Calculated properties

DFT-LDA predicts that a 2D sheet of ZnPS3 in #12 (2-layer slab) has a calculated band gap of 2.0 eV. When bulk ZnPS3 (C2/m) is measured, the band gap is 3.5 eV.
HSE06@PBE predicts that a 2D sheet of ordered MoS1.5Se0.5 has a calculated band gap of 2.2 eV.
HSE06@PBE predicts that a (0001) slab of alpha-quartz SiO2 in #152 (d_slab = 11.0 Å) has a calculated band gap of 5.5 eV. In experiments on bulk SiO2 (quartz, P3121), the band gap is 9.0 eV (approximate).
DFT (PBE) gives CdK2SiSe4 in #82 a calculated band gap of 2.0 eV.
DFT (PBEsol) gives a 2D sheet of ordered MoTe0.5Se1.5 a calculated band gap of 0.0 eV.
TPSS gives a (11-20) slab of SnNaP in #186 (d_slab = 3.9 Å) a calculated band gap of 0.9 eV. In the lab, bulk SnNaP (P63mc) shows a band gap of 0.95 eV (powder, diffuse reflectance).
HSE06@PBE gives ZrSe2 in #29 a calculated band gap of 1.4 eV. As measured, ZrSe2 (P-3m1) has a band gap of 1.18 eV.
mBJ gives ZrFeBiPbO6 in #44 a calculated band gap of 2.1 eV.
hybrid DFT (HSE06) gives the (001) surface of orthorhombic InS in Pnnm (5.9 Å film) a calculated band gap of 1.3 eV. As measured, bulk InS (orthorhombic, Pnnm) has a band gap of 1.9 eV.
r2SCAN+D4 gives wurtzite GaSb in #186 a calculated band gap of 0.4 eV. As measured, GaSb (P63mc) has a band gap of 0.84 eV (nanostructure, monochromated valence EELS onset).
DFT (PBEsol) predicts that a (11-20) slab of SnCuCo in #194 (d_slab = 8.5 Å) has a calculated band gap of 0.0 eV.
PBE0@PBE gives a (001) slab of scheelite-type WPbO4 (d_slab = 9.0 Å) a calculated band gap of 5.1 eV. In the lab, bulk WPbO4 (I41/a) shows an optical gap of 4.3 eV (exciton peak from polarized reflectivity).
PBE+D3(BJ) predicts that a 2D sheet of SnCdS3 in #160 (1 ML) has a calculated band gap of 0.0 eV.
hybrid DFT (HSE06) predicts that ZrSiC2 in #160 has a calculated band gap of 1.7 eV.
HSE06@PBE predicts that the (11-20) surface of PbMgSe2 in R-3m (8.1 Å film) has a calculated band gap of 2.4 eV.
DFT-LDA predicts that the (11-20) surface of Hg3Zn2Se2Te3 in R3m (8.9 Å film) has a calculated band gap of 1.1 eV.
hybrid DFT (HSE06) gives SnS2 in #227 a calculated band gap of 2.0 eV. Experiment gives SnS2 (P-3m1) a band gap of 2.34 eV (indirect absorption edge at 5-300 K).
DFT (r2SCAN) gives NbTaAsP in #7 a calculated band gap of 0.0 eV.
DFT (PBEsol) gives beta-AlNaO2 a calculated band gap of 3.7 eV.
DFT (PBE) gives a (010) slab of NiPtFe2 in #12 (d_slab = 4.0 Å) a calculated band gap of 0.0 eV.
DFT (r2SCAN) gives the (001) surface of rock-salt ScN in Fm-3m (18.0 Å film) a calculated band gap of 0.2 eV. In the lab, bulk ScN (Fm-3m) shows a band gap of 0.9 eV.
PBE0@PBE gives Si2CN4 in #41 a calculated band gap of 6.5 eV.
GW (G0W0@PBEsol) gives ordered Hf0.25Zr0.75O2 in #121 a calculated band gap of 5.8 eV.
PBE+D3(BJ) predicts that AuK2P in #63 has a calculated band gap of 1.0 eV.